tetragonal Tl2YMgOF5 (I4mm), spin polarisation off by r2SCAN meta-GGA -> volume 15.4 Å³/atom
orthorhombic CuBe2BS4 (Pmn2_1) by r2SCAN meta-GGA -> volume 14.3 Å³/atom
YS2 (P21/c) by DFT (PBE) -> volume 20.2 Å³/atom
La2MgO4 (P42/ncm) by r2SCAN meta-GGA -> volume 13.8 Å³/atom
monoclinic CrTiF5 (C2/c) by r2SCAN meta-GGA -> volume 13.8 Å³/atom
rhombohedral PbPtBr6 (R-3) by r²SCAN+rVV10 -> volume 30.6 Å³/atom
tetragonal MoO2 by r²SCAN+U -> volume 11.6 Å³/atom; vs experimental value: volume = 11.02 Å³/atom (diffraction)
monoclinic NiPdGe2 (P2_1/m) by r2SCAN meta-GGA -> volume 14.8 Å³/atom
LuFe4Si2 (P42/mnm) by r2SCAN meta-GGA -> volume 13.9 Å³/atom
monoclinic La3BiO6 (Pm) by r2SCAN meta-GGA -> volume 16.3 Å³/atom
tetragonal Ba5Pt2Bi (I4/mcm) by r2SCAN meta-GGA -> volume 37.4 Å³/atom
rhombohedral CH3NH3SnI3 (R3m) by r2SCAN meta-GGA -> volume 21.3 Å³/atom
orthorhombic VF3 (Pnma) by r²SCAN+U+rVV10 -> volume 12.4 Å³/atom; vs experimental value: VF3 (R-3c): volume = 12.95 Å³/atom (diffraction)
orthorhombic NaLi2AsO4 (Pmn2_1) by r2SCAN meta-GGA -> volume 11.4 Å³/atom
tetragonal Cs2RbCl3 (P4/mmm) by r²SCAN+rVV10 -> volume 32.5 Å³/atom
TaVW4Al2 (P-4m2) by r2SCAN meta-GGA -> volume 15.4 Å³/atom
trigonal EuYbAg2Sb2 (P3m1) by r2SCAN meta-GGA -> volume 25.6 Å³/atom
cubic FeCo2Be (Fm-3m) by r2SCAN meta-GGA -> volume 10.1 Å³/atom
cubic Li2ScPb (Fm-3m) by r2SCAN meta-GGA -> volume 18.5 Å³/atom
tetragonal RbLaF4 (I4_1/amd) by r2SCAN meta-GGA -> volume 18.1 Å³/atom; vs experimental value: RbLaF4 (Pnma): volume = 16.84 Å³/atom (295 K, diffraction)
LiCrMo2O8 (P2) by r²SCAN+U -> volume 10.7 Å³/atom
cubic YPd2 (Fd-3m) by r2SCAN meta-GGA -> volume 18.7 Å³/atom
trigonal La9Mn2I8 (P-3m1) by r2SCAN meta-GGA -> volume 32.7 Å³/atom
hexagonal La2Mn2I (P6_3/mmc) by DFT (PBE) -> volume 26.9 Å³/atom